Simulation summary

According to PBE, C1 Cl2 Eu2 N2 [C2/m] has a volume of 20.9 Å3/atom. Experimentally, it has a volume of 20.79 Å³/atom (diffraction).
According to PBE, Au1 Mn2 [P6/mmm] has a magnetic moment of 0.00 μ_B/atom.
According to r²SCAN, B2 Ce1 Pt2 [Fddd] has a volume of 15.8 Å3/atom.
At the r²SCAN level, Al1 Rh2 Ti1 [I4/mmm] shows a magnetic moment of 0.00 μ_B/atom.
At the PBE level, Cu1 S2 Ta1 [P63mc] shows a volume of 16.4 Å3/atom.
At the r²SCAN level, Al1 Pd6 Tl1 [P4/mmm] shows an E_form of -0.43 eV per atom.
According to r2SCAN+rVV10, defect chalcopyrite zinc gallium telluride [I-4] has a volume of 30.1 Å3/atom.
At the PBE level, Cs1 S2 Tb1 [R-3m] shows a density of 4.97 g cm⁻³ and a ΔE vs. competing phases of -150 meV per atom.
At the r2SCAN+rVV10 level, Au2 Hg1 Se2 [C2/c] shows a density of 9.68 g cm⁻³, a ΔE vs. competing phases of 42 meV per atom and an E_coh per atom of 2.85 eV per atom.
According to r²SCAN, UPd2Ga [Pnma] has an E_form of -0.61 eV per atom.
At the r2SCAN+rVV10 level, Be1 C2 O4 [I4/mcm] shows a bulk elastic modulus of 36 GPa.
According to HSE06, B2 Ba1 F2 O3 [P321] has an E_form of -3.04 eV per atom.